formula	symmetry	case	functional	remark	result	experimental value
CaCu4In2Sn	R-3m	on the lattice of CaPd4In2Sn	SOGGA	-	calculated Eg 0.00 eV	-
SiO2	#141	relaxed from anatase	r²SCAN	without LO-TO splitting	highest optical phonon frequency at Γ 942 cm-1	SiO2 (P42/mnm): highest zone-centre phonon = 966.2 cm⁻¹ (Raman)
C6H18N8O6Te2	P-1	-	r2SCAN+D3(BJ)	doubtful	hole effective mass (harmonic mean over directions) 5.694 m_0	-
Hg3ZnS2Se2	#156	-	MACE-MPA-0 (machine-learned potential)	-	formation energy -0.28 eV per atom	-
FeN	#139	-	PET-OMat-S (machine-learned potential)	-	bulk modulus 216 GPa	FeN (P63/mmc): bulk modulus = 185 GPa (single crystal, single-crystal synchrotron XRD in a diamond anvil cell)
hexagonal diamond (C)	-	-	PET-OMAD-S (machine-learned potential)	-	relative total energy (C2/m phase taken as zero) -189.2 meV per atom	-
CuBi2O6	#5	-	MACE-MPA-0 (machine-learned potential)	-	volume 13.6 Å³/atom	-
TaNb5Co4Ni2	#44	-	PET-OMat-S (machine-learned potential)	-	formation energy -0.12 eV per atom	-
InFeB2O6	#148	↑↑↓	TASK	-	largest on-site spin moment 4.314 μB	-
Sn6Pb5Si5	P3m1	on the lattice of Sn6Ge5Si5	PBEsol	-	DOS within ~0.4 eV of EF 0.252 states/eV per atom	-
Fe2Co5Ni	#139	-	PBEsol+SOC	-	DOS within ~0.2 eV of EF 1.050 states/eV per atom; largest on-site spin moment 2.535 μB; max. abs. orbital moment on a single atom 0.071 μB	-
CaInBr3	#160	-	PBEsol	-	bulk modulus 18 GPa	-